DFT results

Experimentally, CsPbBr3 (orthorhombic perovskite, Pnma) has an ionisation energy of 6.53 eV (film, UPS with fitted band onset).
Task: estimate the revTPSS result for the (010) surface plane of orthorhombic CsPbBr3 (thickness t = 9.1 Å).
Answer: valence band maximum below the vacuum level 5.93 eV

Q: What does DFT-PBE give for a slab cut parallel to the (001) plane of GeO2 (t ≈ 7 Å, outermost Ge atoms replaced with Hf)?
A: The valence band maximum below the vacuum level is 3.83 eV.

Task: estimate the rev-vdW-DF2 result for a 2D sheet of Cr4SO3Br4 (remark: doubtful).
Answer: valence band maximum below the vacuum level 5.73 eV

Task: estimate the DFT (LDA) result for the (010) surface of monoclinic ZrO2 (P21/c) (10.5 Å film).
Answer: valence band maximum below the vacuum level 4.02 eV

Task: estimate the DFT-HSE06 result for the (11-20) surface plane of ordered Ga0.4Al0.6Sb (Cm) (thickness t = 4.3 Å).
Answer: valence band maximum below the vacuum level 5.45 eV

Task: estimate the SCAN result for the (001) surface plane of rocksalt MgSe (Fm-3m) (thickness t = 10.9 Å).
Answer: valence band maximum below the vacuum level 5.64 eV

Task: estimate the DFT-PBE result for a slab cut parallel to the (100) plane of Ga2O3 (t ≈ 12 Å, outermost Ga atoms replaced with Al).
Answer: valence band maximum below the vacuum level 6.75 eV

Task: estimate the HSE06@PBE result for a 2D sheet of 3R-MoSe2 (2-layer slab) (remark: doubtful).
Answer: valence band maximum below the vacuum level 5.14 eV